Computed values

formula & symmetry & case & theory & remark & result & expt. \\
\hline
ilmenite-type NaNbO$_{3}$ & - & - & GLLB-SC & - & calculated electronic band gap 6.75 eV & NaNbO3 (perovskite, Pbcm): band gap 3.3 eV \\
K$_{2}$Sn$_{2}$PSb & P3m1, no. 156 & on the lattice of Rb2Sn2PSb & MACE-MPA-0 (machine-learned potential) & without LO-TO splitting & top zone-centre optical mode 235 cm⁻¹ & - \\
Sr$_{2}$MnSeO$_{6}$ & I4/m, no. 87 & - & optB88-vdW+U & not the ground state & density of states within about 0.4 eV of the Fermi energy 0.091 states/eV per atom; spin polarisation near the Fermi level 35.98 %; highest spin magnetic moment among all atomic sites 3.247 μ_B & - \\
LiGaO$_{2}$ & I$\bar{4}$2d, no. 122 & - & mBEEF & - & mean atomic volume 10.7 Å^3/atom & LiGaO2 (Pna21): volume 10.75 Å³/atom (diffraction) \\